LDA predicts that CuAlAsBr (I212121) (-1.6% isotropic strain within the (001) plane) has a calculated band gap of 0.82 eV. PBEsol gives Pb3SSe2 (P-3m1) a cell volume per atom of 27.5 Å³ per atom. LDA gives SnMg (Fm-3m) a cell volume per atom of 25.4 Å³ per atom. PBEsol gives CrN (I4/mmm) (+1.2% biaxial strain in the (100) plane) a largest atomic spin magnetic moment of 2.176 μB, an E_strain of 3.787 meV per atom and an average in-plane stress (tensile positive) of 6.203 GPa. Measurements on unstrained CrN (orthorhombic antiferromagnetic, Pnma) find an ordered moment of 2.36 μB (for Cr, neutron diffraction). SCAN predicts that ReC2 (P63/mmc) (in the unit cell of ReB2) has a calculated band gap of 0.00 eV. LDA predicts that ordered Sc0.8In0.2N (R-3m) (-1% isotropic strain within the (0001) plane) has an a-axis lattice constant of 3.141 angstrom, a lattice parameter c of 38.72 angstrom, a mass per unit volume of 5.491 g/cm³, a mean distance to the closest neighbouring atom of 2.215 angstrom, a distance from nitrogen to the closest atom in its first coordination shell of 2.195 angstrom and a longest N–neighbour distance in the first coordination sphere of 2.273 angstrom. GFN1-xTB (tight binding) predicts that ordered Si0.5Ge0.2Sn0.3 (R3m) (-4.5% isotropic strain within the (0001) plane) has a cell volume per atom of 24.3 Å³ per atom. SevenNet-l3i5 (machine-learned potential) predicts that bcc Fe (+3% isotropic strain within the (001) plane) has a cell volume per atom of 11.7 Å³ per atom. Experimentally, unstrained Fe (Im-3m) has a volume of 11.64 Å³/atom (10 K, diffraction). LDA predicts that SrTiO2Se (Pmm2) (remark: without LO-TO splitting) has a top zone-centre optical mode of 765 cm-1. r2SCAN predicts that Sr3FeGe2O8 (C2/c) has a largest atomic spin magnetic moment of 3.630 μB. PBEsol gives 21R-SiC (R3m) (-3% axial strain in the [1-100] direction) an a-axis lattice constant of 3.018 angstrom, a lattice parameter c of 53.01 angstrom, a mass per unit volume of 3.283 g/cm³, a mean distance to the closest neighbouring atom of 1.859 angstrom, a distance from silicon to the closest atom in its first coordination shell of 1.858 angstrom and a longest Si–neighbour distance in the first coordination sphere of 1.891 angstrom. As measured, unstrained SiC (21R, R3m) has a = 3.08, c = 52.89 Å. As measured, unstrained SiC (phase not stated) has a density of 3.21 g/cm³ (platelets). PBE predicts that TaSbS5 (I4mm) (remark: doubtful) has a cell volume per atom of 37.5 Å³ per atom. Stillinger-Weber (force field) predicts that ZnTe (P6422) (remark: doubtful: it relaxed to a cell whose proportions differ from the given one's by over 8%; without LO-TO splitting) has a top zone-centre optical mode of 237 cm-1. In experiments on ZnTe (zinc blende, F-43m), the highest zone-centre phonon is 177 cm⁻¹ (single crystal, 300 K, off-resonance Raman). PBE+U gives Ca2TiPbO6 (Fm-3m) a cell volume per atom of 13.4 Å³ per atom. LDA predicts that cubic perovskite NaMgF3 has an E_f of -3.61 eV/atom. In experiments on NaMgF3 (Pnma), the formation enthalpy is -1716 kJ/mol (298 K). LDA predicts that PtNi6CuAl8 (Pmmm) has a cell volume per atom of 11.9 Å³ per atom.